First-principles data

We ran DFT (PBE) on KYZn2Sb2 (potassium yttrium zinc antimonide) (Pmm2, No. 25) (at 3 gigapascals) (remark: doubtful) and found that its density of states within about 0.2 eV of the Fermi level is 0.406 states/eV per atom. We ran DFT (PBE) on B1 hafnium(III) nitride and found that its density of states within about 0.2 eV of the Fermi level is 0.299 states/eV per atom and its mean Fermi velocity is 11.00 10⁵ m/s. When SnSi3C2Ge2 (P3m1, No. 156) is calculated with DFT (PBEsol), the density of states within about 0.2 eV of the Fermi level is 0.226 states/eV per atom. When ZrWC2 (P-6m2) (+2.4% uniaxial strain along [1-100], other dimensions held) is calculated with optB88-vdW, the density of states within about 0.2 eV of the Fermi level is 0.633 states/eV per atom and the mean Fermi velocity is 3.031 10⁵ m/s. We ran DFT (PBEsol) on PdNiGe (P63/mmc) and found that its density of states within about 0.2 eV of the Fermi level is 0.562 states/eV per atom. When Ta2CrB2 (tantalum chromium boride) (P4/mbm, No. 127) is calculated with r2SCAN meta-GGA, the density of states within about 0.2 eV of the Fermi level is 0.270 states/eV per atom. We ran DFT (PBE) on K2PbSiTe4 (C2/m, No. 12) (+1.5% biaxial strain parallel to (001)) and found that its density of states within about 0.2 eV of the Fermi level is 0.550 states/eV per atom, its energy relative to the unstrained cell is 2.121 meV/atom and its mean in-plane stress, positive in tension is 0.614 GPa. We ran DFT (PBE) on intermetallic Ag5CuSn2 (Pm, No. 6) (under uniaxial strain of -0.5% in the [100] direction) and found that its density of states within about 0.2 eV of the Fermi level is 0.253 states/eV per atom. When Ta2Nb3CN4 (Cm, No. 8) is calculated with PBE+rVV10L, the density of states within about 0.2 eV of the Fermi level is 0.324 states/eV per atom. When Hf2Nb2VC5 (R3m) (at 4.5 GPa) is calculated with SCAN, the density of states within about 0.2 eV of the Fermi level is 0.315 states/eV per atom. When Zn4SnSe5 (zinc tin selenide) (R-3m, No. 166) is calculated with LDA (VWN), the density of states within about 0.2 eV of the Fermi level is 0.123 states/eV per atom. When TaWO4 (tantalum tungsten oxide) (Cmmm, No. 65) is calculated with WC, the density of states within about 0.2 eV of the Fermi level is 0.445 states/eV per atom. We ran LDA (VWN) on BiNbSe4 (bismuth niobium selenide) (P-6m2, No. 187) and found that its density of states within about 0.2 eV of the Fermi level is 0.861 states/eV per atom. We ran DFT (PBE) on Pb3Si5 (Pmm2) (-1% biaxial strain in the (001) plane) and found that its density of states within about 0.2 eV of the Fermi level is 0.274 states/eV per atom and its mean in-plane stress, positive in tension is -0.584 GPa. We ran DFT (PBEsol) on Bi2TiAlO6 (Fm-3m) (at 9 GPa) (remark: doubtful) and found that its density of states within about 0.2 eV of the Fermi level is 0.318 states/eV per atom. We ran DFT (PBE) on BaCuHfO4 (barium copper hafnium oxide) (I4mm, No. 107) (remark: doubtful) and found that its density of states within about 0.2 eV of the Fermi level is 0.095 states/eV per atom. We ran DFT (PBEsol) on orthorhombic Ag3Sn (+3% biaxial strain parallel to (010)) and found that its density of states within about 0.2 eV of the Fermi level is 0.281 states/eV per atom and its mean in-plane stress, positive in tension is 4.095 GPa. We ran DFT (PBE) on a sheet of Pd2SeTe (on the lattice of Ni2SeTe) and found that its density of states within about 0.2 eV of the Fermi level is 0.648 states/eV per atom. When ZrTi4N5 (zirconium titanium nitride) (C2/m, No. 12) (under uniaxial strain of -1% in the [010] direction) is calculated with r2SCAN meta-GGA, the density of states within about 0.2 eV of the Fermi level is 0.393 states/eV per atom. When NiSi (Pmmn) is calculated with DFT (PBE), the density of states within about 0.2 eV of the Fermi level is 0.291 states/eV per atom, the mean Fermi velocity is 5.740 10⁵ m/s, the shear modulus (Hill average) is 65.41 GPa, the Young's modulus (Hill average) is 174.0 GPa, the energy relative to the P213 structure is -52.28 meV/atom and the Poisson's ratio (Hill average) is 0.330. Experimentally, NiSi (Pnma) has a Young's modulus of 132 GPa (average in polycrystalline thin film). When InGaNSb (P3m1) is calculated with DFT (PBEsol), the density of states within about 0.2 eV of the Fermi level is 0.215 states/eV per atom. When CaCu5-type YCo5 ((0001) in-plane biaxial strain of -1.5%, no out-of-plane cell relaxation) is calculated with vdW-DF-C09, the density of states within about 0.2 eV of the Fermi level is 1.678 states/eV per atom, the spin polarisation near the Fermi level is -61.76 % and the largest spin moment on one atom is 1.322 μB. Measurements on unstrained YCo5 (P6/mmm) find an ordered moment of 1.72 μB (for Co, polarized neutron diffraction). When Zr2NiZnAl2 (C2/m) (-1% biaxial strain in the (001) plane) is calculated with DFT (PBEsol), the density of states within about 0.2 eV of the Fermi level is 0.708 states/eV per atom, the energy relative to the unstrained cell is 2.025 meV/atom and the mean in-plane stress, positive in tension is -2.057 GPa. When intermetallic Au2CuIn (P4/mmm, No. 123) is calculated with MS2, the density of states within about 0.2 eV of the Fermi level is 0.297 states/eV per atom and the mean Fermi velocity is 11.59 10⁵ m/s. When intermetallic RuMo (P3m1, No. 156) (at the lattice parameters of RuNi) is calculated with DFT (PBEsol), the density of states within about 0.2 eV of the Fermi level is 0.876 states/eV per atom. We ran DFT-LDA on LiLaVAs2 (lithium lanthanum vanadium arsenide) (Pmmm, No. 47) and found that its density of states within about 0.2 eV of the Fermi level is 0.661 states/eV per atom, its spin polarisation near the Fermi level is 15.02 % and its largest spin moment on one atom is 1.424 μB. When W4N3 (I4/mmm) (at 8 GPa) is calculated with revTPSS, the density of states within about 0.2 eV of the Fermi level is 0.713 states/eV per atom. We ran DFT (PBE) on Sn3Pb3Si2 (tin lead silicide) (Pmm2, No. 25) (at 2 gigapascals) and found that its density of states within about 0.2 eV of the Fermi level is 0.167 states/eV per atom. We ran r2SCAN meta-GGA on β1-trinickel silicide (remark: doubtful) and found that its density of states within about 0.2 eV of the Fermi level is 0.460 states/eV per atom. When intermetallic FeIrPd2 (Fm-3m, No. 225) is calculated with rSCAN, the density of states within about 0.2 eV of the Fermi level is 1.252 states/eV per atom, the mean Fermi velocity is 2.689 10⁵ m/s, the spin polarisation near the Fermi level is -12.26 % and the largest spin moment on one atom is 3.398 μB. We ran PW91 on MgSnN2 (R-3m) and found that its density of states within about 0.2 eV of the Fermi level is 0.202 states/eV per atom and its mean Fermi velocity is 2.463 10⁵ m/s. When intermetallic TiWIrCu (P4mm, No. 99) is calculated with DFT-LDA, the density of states within about 0.2 eV of the Fermi level is 0.803 states/eV per atom and the mean Fermi velocity is 2.269 10⁵ m/s.